First-principles data

| Compound | Symmetry | Theory | Average volume per atom [A^3/atom] | measured |
|---|---|---|---|---|
| Zr-Ti-Ru compound ZrTiRu | #63 | r2SCAN | 17.2 | - |
| Fe-Ni compound FeNi$_5$ | #12 | r2SCAN | 10.7 | - |
| sodium copper iron oxide Na$_3$CuFe$_3$O$_8$ | #166 | r2SCAN+U | 11.0 | - |
| C$_{20}$H$_{18}$CoN$_6$O$_{10}$ | #2 | r2SCAN+rVV10 | 9.3 | - |
| SrLaMn2O6 | Imm2 | r2SCAN+U | 11.5 | - |
| zirconium tantalum boride ZrTaB$_3$ | #63 | r2SCAN | 10.6 | - |
| rubidium cobalt manganese bromide Rb$_2$CoMnBr$_6$ | #2 | r2SCAN+U+rVV10 | 28.8 | - |
| CrPt9In2 | P4/mmm | r2SCAN | 15.7 | - |
| Mg-Ga compound Mg$_6$Ga$_5$ | #12 | r2SCAN | 20.1 | - |
| Co6Zn2CN | P4/mmm | r2SCAN | 10.3 | - |
| Li$_2$NiCr(PO$_4$)$_2$ | #11 | r2SCAN+U | 10.2 | - |
| Ta-Co-Ni compound Ta$_2$Co$_3$Ni$_2$ | #12 | r2SCAN | 12.5 | - |
| CeDy2TmN4 | P2/m | r2SCAN | 14.8 | - |
| C$_{20}$H$_{12}$Ag$_2$O$_4$ | #15 | r2SCAN+rVV10 | 10.2 | - |
| barium lanthanum uranium oxide Ba$_2$LaUO$_6$ | #148 | r2SCAN+U | 17.7 | - |
| La2Ru3B5 | C2 | r2SCAN | 14.4 | - |
| Sc$_3$RhInAl$_2$Ge$_2$ | #38 | r2SCAN | 18.1 | - |
| titanium cobalt silicide Ti$_4$Co$_7$Si$_6$ | #229 | r2SCAN | 12.1 | - |
| barium gadolinium aluminum selenide Ba$_2$GdAlSe$_5$ | #2 | r2SCAN+rVV10 | 29.4 | - |
| Pd-Ag-Bi compound Pd$_{15}$AgBi$_4$ | #123 | r2SCAN | 16.9 | - |
| CaPb2I6 | R-3m | r2SCAN+rVV10 | 41.7 | - |
| rubidium neodymium samarium telluride Rb$_3$Nd$_2$SmTe$_6$ | #12 | r2SCAN+rVV10 | 38.5 | - |
| C7H7ClN4O | P-1 | r2SCAN+rVV10 | 10.1 | - |
| Rb-Ag-Au-Bi compound Rb$_4$AgAuBi$_2$ | #12 | r2SCAN+rVV10 | 38.1 | - |
| Nb-W-Mo compound Nb$_3$W$_4$Mo$_4$ | #12 | r2SCAN | 16.3 | - |
| nickel zirconium bromide NiZr$_6$Br$_{15}$ | #229 | r2SCAN+rVV10 | 27.6 | - |
| CaNi3AlB | P6/mmm | r2SCAN | 12.9 | - |
| V-Mo-Fe compound V$_3$Mo$_2$Fe | #123 | r2SCAN | 13.8 | - |
| Sr2NiAgP2 | P-6m2 | r2SCAN | 21.7 | - |
| AuTeSe | #13 | r2SCAN+rVV10 | 24.8 | - |
| dibasic lead sulfate (Pb$_3$O$_2$(SO$_4$)) | #11 | r2SCAN+rVV10 | 16.0 | volume 16.23 Å³/atom (diffraction) |
| Fe-Ga compound Fe$_5$Ga$_3$ | #65 | r2SCAN | 12.7 | - |